Simulation summary

At the DFT-HSE06 level, Ge6SeS5 in Cm shows a computed bandgap of 0.42 eV.

According to rev-vdW-DF2, Be2SnPbSb4 in I-4 has a formation energy of 0.09 eV/atom.

At the optB88-vdW level, H6O2ICl in R3m (-2% biaxial strain in the (0001) plane) (remark: doubtful: it relaxed to a cell whose proportions differ from the given one's by over 8%) shows an E_strain of 0.921 meV/atom and a mean biaxial stress (tension positive) of -0.551 GPa.

At the SevenNet-l3i5 (machine-learned potential) level, As1 La2 N2 Ni4 P1 in Amm2 shows a v_t (polycrystal) of 2.651 km/s and a Debye temperature derived from elastic moduli of 365.6 K.

At the DFT-r2SCAN level, CsCl-type iron monosilicide ((001) biaxial strain, ε = +1%) (remark: without LO-TO splitting) shows a highest phonon wavenumber at q = 0 (without LO–TO splitting) of 326 cm-1. In experiments on unstrained FeSi (cubic, P213), the highest zone-centre phonon is 466 cm⁻¹ (single crystal, 20 K, infrared reflectivity with Kramers-Kronig analysis).

According to PET-MAD-S 1.6 (machine-learned potential), Ge5 Si4 Sn1 in Imm2 has a formation energy of 0.04 eV/atom.

According to TASK, S2 Se1 Y2 in Immm has a computed minimum direct energy gap of 3.356 eV.

According to SevenNet-0 (machine-learned potential), Ba1 Cd1 Se4 Ti1 in P4/nbm has an elastic constant C44 of 7.23 GPa, a ν_H of 0.310, a longitudinal acoustic velocity (polycrystalline average) of 2.570 km/s, a v_t (polycrystal) of 1.349 km/s and a Debye temperature derived from elastic moduli of 140.7 K.

At the SCAN level, C4 Hf3 Nb1 in Pmmm shows a DOS within ~0.2 eV of E_F of 0.197 states/eV per atom.

At the DFT-PBEsol level, Cu2 Hf1 Ti3 in P4mm shows an elastic constant C33 of 173.9 GPa, an elastic constant C44 of 83.47 GPa, a direction-averaged Drude plasma frequency of 3.202 eV, an in-plane Drude plasma frequency of 3.388 eV, an intraband plasma frequency ω_p (E ∥ c) of 2.793 eV and an orientation-averaged ρλ product of 17.31 10⁻¹⁶ Ω m².

According to DFT-PBEsol, barium diphosphate in C2/m has a directional harmonic mean hole mass ⟨1/m_h*⟩⁻¹ of 2.773 m_0.

According to DFT-r2SCAN, Sb1 Ta1 Ti1 in I4/mmm (under +5.4% shear between [001] and [110]) has a computed bandgap of 0.00 eV.

According to DFT-r2SCAN, Al1 As1 In3 P1 Sb2 in Cm has an electron effective mass m* of 0.05 m_0.

At the DFT-r2SCAN level, Al4 Cu5 In1 in P4/mmm shows a mass per unit volume of 6.497 g cm⁻³, a mean NN distance of 2.586 Å, a unit-cell edge length a of 2.927 Å, a unit-cell edge length c of 16.13 Å and an average distance from the Cu site to its first coordination shell of 2.692 Å.

According to HSE03, Sr2Pd2Ag in Immm (+0.75% shear strain between [010] and [100]) has a computed bandgap of 0.00 eV.

At the DFT-PBEsol level, wurtzite cadmium selenide shows an orientation-averaged phonon thermal conductivity at 300 K of 7.878 W m-1 K-1, a phonon thermal conductivity perpendicular to the c-axis at 300 K of 7.650 W m-1 K-1, a c-axis lattice thermal conductivity at 300 K of 8.332 W m-1 K-1 and a directionally averaged lattice thermal conductivity at 300 K without isotope scattering of 8.091 W m-1 K-1. In experiments on CdSe (P63mc), the thermal conductivity is 7.2 W/(m K) (polycrystal, 295 K, less the electrons' part, laser flash), the thermal conductivity is 6.2 W/(m K) (hexagonal, point group 6mm, single crystal, in the basal plane, 293 K) and the thermal conductivity is 6.9 W/(m K) (hexagonal, single crystal, along c).